Computed values

Experiment gives HfN (Fm-3m) a C44 of 150 GPa (rock salt), a Poisson's ratio of 0.25 (cubic) and a Debye temperature of 421 K (B1, calorimetric, computed per mole of metal atoms only, low-temperature specific heat).
Task: estimate the DFT (PBE) result for rock-salt HfN (space group Fm-3m).
Answer: elastic stiffness c44 119.5 GPa, Poisson's ratio νH in the Hill approximation 0.255, longitudinal wave speed cL in a polycrystal 5.939 km s⁻¹, speed of sound (shear waves, polycrystal) 3.404 km s⁻¹ and θD from elastic constants 496.6 K

Q: What does DFT (PBE) give for Yb2SO (space group P4/mmm) (remark: doubtful)?
A: The elastic stiffness c44 is 49.56 GPa, the Poisson's ratio νH in the Hill approximation is 0.182, the longitudinal wave speed cL in a polycrystal is 4.223 km s⁻¹, the speed of sound (shear waves, polycrystal) is 2.633 km s⁻¹ and the θD from elastic constants is 329.0 K.

When TiN (Fm-3m) is measured, the C44 is 163 GPa (cubic), the Poisson's ratio is 0.222 (ceramic, hot isostatically pressed at 180 MPa, about 99.3% dense, vibrating discs), the longitudinal speed of sound is 9.4 km/s (Brillouin scattering), the transverse speed of sound is 5.72 km/s (Brillouin scattering) and the Debye temperature is 636 K (rock-salt (B1)).
Task: estimate the DFT-LDA result for titanium mononitride (TiN).
Answer: elastic stiffness c44 179.6 GPa, Poisson's ratio νH in the Hill approximation 0.230, longitudinal wave speed cL in a polycrystal 10.39 km s⁻¹, speed of sound (shear waves, polycrystal) 6.151 km s⁻¹ and θD from elastic constants 972.4 K

Task: estimate the MACE-MPA-0 (machine-learned potential) result for trigonal SnCd5O6 (space group P31m, no. 157).
Answer: elastic stiffness c44 14.33 GPa

Q: What does MACE-MPA-0 (machine-learned potential) give for rhombohedral In3Ga2N4As (space group R3m, no. 160)?
A: The elastic stiffness c44 is 37.54 GPa, the Poisson's ratio νH in the Hill approximation is 0.313, the hardness (Vickers, empirical estimate) is 6.227 GPa, the longitudinal wave speed cL in a polycrystal is 4.955 km s⁻¹, the speed of sound (shear waves, polycrystal) is 2.584 km s⁻¹ and the θD from elastic constants is 337.9 K.

When Au (Fm-3m) is measured, the C44 is 42.4 GPa (single crystal, 300 K).
Q: What does DFT-LDA give for gold (Au)?
A: The elastic stiffness c44 is 39.60 GPa.

Q: What does DFT (PBEsol) give for tetragonal YScN2 (space group P4/mmm, no. 123)?
A: The elastic stiffness c44 is 141.2 GPa.

Q: What does PET-OMat-S (machine-learned potential) give for trigonal CuCo2 (space group P-3m1, no. 164)?
A: The elastic stiffness c44 is 64.66 GPa, the Poisson's ratio νH in the Hill approximation is 0.306, the longitudinal wave speed cL in a polycrystal is 5.563 km s⁻¹, the speed of sound (shear waves, polycrystal) is 2.941 km s⁻¹ and the θD from elastic constants is 437.8 K.

Q: What does DFT-LDA give for tetragonal ordered InP0.5Sb0.5 (space group P-4m2, no. 115) (remark: doubtful)?
A: The elastic stiffness c44 is 33.52 GPa, the Poisson's ratio νH in the Hill approximation is 0.312, the hardness (Vickers, empirical estimate) is 3.748 GPa, the longitudinal wave speed cL in a polycrystal is 4.051 km s⁻¹, the speed of sound (shear waves, polycrystal) is 2.116 km s⁻¹ and the θD from elastic constants is 230.4 K.

Task: estimate the Stillinger-Weber (force field) result for Cd3Hg5S8 (space group P3m1).
Answer: elastic stiffness c44 26.77 GPa

Task: estimate the Stillinger-Weber (force field) result for trigonal ordered HgSe0.75Te0.25 (space group P3m1, no. 156).
Answer: elastic stiffness c44 15.67 GPa, Poisson's ratio νH in the Hill approximation 0.343, longitudinal wave speed cL in a polycrystal 2.929 km s⁻¹, speed of sound (shear waves, polycrystal) 1.431 km s⁻¹ and θD from elastic constants 154.9 K

Task: estimate the DFT-LDA result for trigonal GaAlNP (space group P3m1, no. 156).
Answer: elastic stiffness c44 56.25 GPa